Formula  Space group  System  Functional  Remark  Result  experiment
Ta6WC7  C2/m  -  DFT-LDA  -  volume per atom 10.7 Å3/atom  -
Ca3TaO4  Pm-3m  -  GGA-PBEsol  -  formation energy per atom -2.45 eV/atom  -
MgMnPCl  R3m  -  GGA-PBE  not the ground state  net spin moment 1.08 μB per atom  -
Sc3InN4  P-43m  -  GGA-PBE  doubtful  direction-averaged hole mass mh (harmonic mean) 3.530 m_e  -
InGaN2  P3m1  +1% biaxial strain parallel to (10-10)  PET-MAD-S 1.6 (machine-learned potential)  -  volume per atom 13.6 Å3/atom  -
HfTaCrN3  Imm2  lattice fixed to that of HfTaNbN3  GGA-PBE  -  net spin moment 0.32 μB per atom  -
magnesia (MgO)  Fm-3m  -  PBE+U  -  maximum phonon frequency at Γ (simulation cell) 541.5 cm^-1  -
Ge3C  P3m1  -  DFT-LDA  -  formation energy per atom 0.56 eV/atom  -
NaInSe2  R-3m  +2.4% axial strain along [1-100] at fixed cross-section  PET-OMat-S+D3(BJ) (machine-learned potential)  -  E_strain 3.561 meV per atom; σ_uniaxial (tensile > 0) 1.948 GPa  -
LiNiZrO4  Pmc21  -  PBE+U  -  net spin moment 0.00 μB per atom  -
TaMo  Pm-3m  -  GGA-PBEsol  -  length of lattice vector a 3.197 Å; mass per unit volume 14.07 g/cm^3; average nearest-neighbor distance 2.769 Å; minimum first-shell distance around Mo 2.769 Å; largest Mo–ligand distance in the first coordination shell 2.769 Å  -
ZrW4Ti3Si8  Pm  +1.5% axial strain along [100] at fixed cross-section  r²SCAN  -  net spin moment 0.02 μB per atom  -
Rb2AgSbCl6  Fm-3m  -  r²SCAN+D3(BJ)  -  direction-averaged hole mass mh (harmonic mean) 0.384 m_e  -
hafnium dioxide (HfO2)  P42/nmc  +1% uniaxial strain parallel to [001]  GGA-PBE  -  E_strain 0.761 meV per atom; σ_uniaxial (tensile > 0) 2.524 GPa  -
InGaSe2  P-3m1  +1.2% biaxial strain in the (0001) plane  GW (G0W0 from PBE)  -  theoretical band-gap energy 0.86 eV  -
HfSiGe2  R3m  -  PBEsol+SOC  doubtful: it includes the strain energy of another functional's geometry  formation energy per atom 0.34 eV/atom  -
PbSn3O4  -  atomically thin sheet, uniaxial strain εxx = +2.4%, x ∥ shortest lattice vector  GGA-PBEsol  -  E_strain 0.966 meV per atom; uniaxial stress (tension positive) 0.442 N/m  -
CrHfCN  Cm  -  GGA-PBEsol  -  mass per unit volume 10.47 g/cm^3; average nearest-neighbor distance 2.127 Å; length of lattice vector a 5.333 Å; unit-cell parameter b 3.131 Å; lattice constant c 5.197 Å; conventional unit-cell parameter β 110.4 degrees  -
Rb2SnAs2  Ibam  lattice fixed to that of Cs2SnAs2  SCAN  -  direction-averaged hole mass mh (harmonic mean) 1.372 m_e  -
ReSTe  -  atomically thin sheet, lattice fixed to that of NbSTe  WC  doubtful  net spin moment 0.00 μB per atom  -
CuNiAuZn  F-43m  lattice fixed to that of PdNiAuZn  GGA-PBE  -  net spin moment 0.00 μB per atom  -
Ir3Ge7-type trimolybdenum heptaantimonide  -  at 2 GPa  PET-OMat-S (machine-learned potential)  -  volume per atom 22.1 Å3/atom  -
TaVNbCN2  Amm2  (010)-plane biaxial strain: +3%, cell clamped out of plane  GGA-PBEsol  -  theoretical band-gap energy 0.00 eV  -
titanium(IV) sulfide (TiS2)  P-3m1  -  DFT-LDA  -  volume per atom 17.2 Å3/atom  volume 19.14 Å³/atom (diffraction)